Calculated properties

## SiCl3 in R-3, at 6 GPa
rVV10 results
atomic volume: 21.9 Å³/atom

## Ti3Os in Immm
PET-OMat-S (machine-learned potential) results
Hill-averaged shear modulus GH: 74.09 GPa
Hill-averaged Young's modulus: 190.8 GPa
Poisson's ratio (Voigt–Reuss–Hill average): 0.287
vL (polycrystal): 5.341 km/s
aggregate shear-wave velocity VS: 2.917 km/s
Debye temperature from elastic constants: 385.0 K

## MgWS4 in P2/c
PET-MAD-S 1.6 (machine-learned potential) results
wavenumber of the lowest-lying optical phonon at the Brillouin zone centre (negative if imaginary): 50.64 cm-1

## Hg3STe2 in P3m1
PET-OMat-S (machine-learned potential) results
atomic volume: 33.6 Å³/atom

## MnP-type WP in Pnma, uniaxial strain ε = +2% along [100]
r²SCAN results
room-temperature resistivity: 42.2 μΩ-cm
experiment: unstrained WP (orthorhombic MnP-type (B31), Pnma): resistivity = 40 μΩ cm (single crystal, 295 K, four-probe resistivity)

## Hf₂TaSe₃Te₃ in P3m1, -1.5% (0001) biaxial strain
r2SCAN+D3(BJ) results
N(E) within ~0.2 eV of EF: 0.387 states/eV per atom
strain energy Es: 4.764 meV/atom
direction-averaged in-plane stress σip (positive for tension): -1.970 GPa

## InAlPAs in Pmm2
LDA results
calculated electronic band gap: 0.87 eV

## Zn₂GeSiN₄ in I4̄
evGW0@r2SCAN results
calculated min. direct gap: 4.416 eV

## Cu₂ZnSiS₂Se₂ in Fmm2, (001) biaxial strain, ε∥ = -3%, ε⊥ = 0
PBEsol results
remark: doubtful: two programs disagree under PBEsol
strain energy Es: 20.76 meV/atom

## Mg2CdPd3Zn2 in Immm
PBEsol results
bulk modulus B: 113 GPa

## CuAlI4 in I-4
r²SCAN results
remark: without LO-TO splitting
highest phonon wavenumber at q = 0 (without LO–TO splitting): 324 cm-1

## Na₂PbCl₆ in P3̄m1
PBEsol results
calculated electronic band gap: 1.34 eV